Calculated properties

Ti2VCN2 (I4mm, tetragonal); SevenNet-l3i5 (machine-learned potential); average volume per atom 9.5 Å3/atom
Ti2Ga intermetallic (P6_3/mmc, hexagonal); DFT-LDA; average volume per atom 15.0 Å3/atom [lab value: volume 16.15 Å³/atom (diffraction)]
Ge-I; SCAN; average volume per atom 22.7 Å3/atom [lab value: volume 22.63 Å³/atom (diffraction)]
ZrWC2 (P-6m2); PET-OMat-S (machine-learned potential); average volume per atom 11.5 Å3/atom
rock-salt MgSe (Fm-3m), +1.5% uniaxial strain along [110]; RPBE+D3+SOC; average volume per atom 20.7 Å3/atom
fcc Pd; EAM (force field); average volume per atom 14.7 Å3/atom [lab value: volume 14.75 Å³/atom (diffraction)]
zirconium titanium nitride ZrTiN2 (P4/mmm, tetragonal); DFT-LDA; average volume per atom 10.5 Å3/atom
TiSe (P-6m2); r²SCAN+rVV10; average volume per atom 17.0 Å3/atom [lab value: TiSe (P63/mmc): volume 17.06 Å³/atom (diffraction)]
body-centered cubic Nb; DFT (PBE); average volume per atom 18.1 Å3/atom [lab value: volume 18.56 Å³/atom (diffraction)]
potassium lead arsenide KPbAs (P6_3/mmc, hexagonal); PET-OMAD-S (machine-learned potential); average volume per atom 34.9 Å3/atom
cubic CaF2, -1% equibiaxial strain in (001); DFT (PBE); average volume per atom 13.8 Å3/atom [lab value: unstrained CaF2 (Fm-3m): volume 13.50 Å³/atom (100 K, diffraction)]
WNbMo2 intermetallic (Fm-3m, cubic); MACE-MPA-0 (machine-learned potential); average volume per atom 16.4 Å3/atom
Zr2Ir intermetallic (I4/mcm, tetragonal); SevenNet-l3i5 (machine-learned potential); average volume per atom 20.4 Å3/atom
titanium ruthenium nickel silicide TiRuNiSi2 (I-4m2, tetragonal); DFT (PBEsol); average volume per atom 13.7 Å3/atom
fluorite CdF2 (Fm-3m, cubic), +0.8% equibiaxial strain in (001); DFT-LDA; average volume per atom 12.6 Å3/atom [lab value: unstrained CdF2 (Fm-3m): volume 13.03 Å³/atom (diffraction)]
magnesium antimonide MgSb2 (I4/mcm, tetragonal); DFT-LDA; average volume per atom 24.2 Å3/atom